When NaI (Fm-3m) is measured, the volume is 33.90 Å³/atom (diffraction). Within PBEsol, NaI (space group Fm-3m) is found to have an atomic volume of 32.8 Å³/atom.